The (11-20) surface plane of rhombohedral BaPt₃ (R-3m) (thickness t = 6.8 Å) was studied in hybrid DFT (HSE06), where its calculated band gap Eg equals 0.00 eV.
Within SCAN+rVV10, the (100) surface plane of orthorhombic I₃K₂Na (Immm) (thickness t = 4.8 Å) is found to have a calculated band gap Eg of 4.49 eV.
Within BEEF-vdW, the (100) surface plane of tetragonal OSbYZn (P4/nmm) (thickness t = 4.0 Å) is found to have a calculated band gap Eg of 0.47 eV.
Within DFT (LDA), a sheet of ZrSHCl (R3m) (1 layer) is found to have a calculated band gap Eg of 2.10 eV.
orthorhombic LaOS (Cmce) was studied in HSE06@PBE, where its calculated band gap Eg equals 2.56 eV. As measured, LaOS (Cmce) has a band gap of 2.56 eV (powder, diffuse reflectance).
Within HISS, a freestanding sheet of monoclinic ordered WS₁.₅Te₀.₅ (Cm) (3 monolayers) is found to have a calculated band gap Eg of 0.00 eV.
cubic ordered Sc₃Mg₀.₅Zn₀.₅O (Fm-3m) was studied in hybrid DFT (HSE06), where its calculated band gap Eg equals 0.00 eV.
orthorhombic Mn₃Ni₄Pt (Cmmm) was studied in PBEsol+SOC, where its calculated band gap Eg equals 0.00 eV.
Within AM05, the (001) surface plane of tetragonal Cl₄K₂Ni (I4/mmm) (thickness t = 15.0 Å) is found to have a calculated band gap Eg of 0.00 eV.
Within hybrid DFT (HSE06), tetragonal GeIn₂STe₂ (I4mm) is found to have a calculated band gap Eg of 0.00 eV.
The (001) surface plane of orthorhombic PtTa₈ (Fmmm) (thickness t = 20.5 Å) was studied in v2-sregTM, where its calculated band gap Eg equals 0.00 eV.
Within HISS, cubic AuSbSn (F-43m) is found to have a calculated band gap Eg of 0.00 eV.
The (001) surface plane of orthorhombic Ni₃Rh₂ (Immm) (thickness t = 6.4 Å) was studied in PBEsol+DMFT, where its calculated band gap Eg equals 0.00 eV.
RuNiCuAl2 (I4mm) was studied in AM05, where its calculated band gap Eg equals 0.00 eV.
orthorhombic PdRb₂SSe (Imm2) was studied in mBEEF, where its calculated band gap Eg equals 1.48 eV.
The (100) surface plane of tetragonal ClO₃ScSr₂ (P4/nmm) (thickness t = 10.2 Å) was studied in HSEsol, where its calculated band gap Eg equals 3.96 eV.
Within hybrid DFT (HSE06), SrCa2Ir (Cmcm) is found to have a calculated band gap Eg of 0.00 eV.
A freestanding sheet of monoclinic Hf₃S₂Se₆V (Cm) (2 monolayers) was studied in HISS, where its calculated band gap Eg equals 0.00 eV.
Within HISS+SOC, the (101) surface plane of tetragonal BrSbSr₂ (I4₁/amd) (thickness t = 11.6 Å) is found to have a calculated band gap Eg of 1.88 eV.
orthorhombic O₄SeTe (C222₁) was studied in hybrid DFT (HSE06), where its calculated band gap Eg equals 4.03 eV.
Fe4Pd4Ni (I4/mmm) was studied in hybrid DFT (HSE06), where its calculated band gap Eg equals 0.00 eV.
Within hybrid DFT (HSE06), the (100) surface plane of tetragonal AgIn₈ (I4/mmm) (thickness t = 19.6 Å) is found to have a calculated band gap Eg of 0.00 eV.
Within HISS, the (11-20) surface plane of trigonal ordered BeHg₀.₅Zn₀.₅Te₂ (P3m1) (thickness t = 6.3 Å) is found to have a calculated band gap Eg of 2.68 eV.
The (110) surface plane of tetragonal MoNb₄Ta₄ (I4/mmm) (thickness t = 13.8 Å) was studied in HSE12, where its calculated band gap Eg equals 0.00 eV.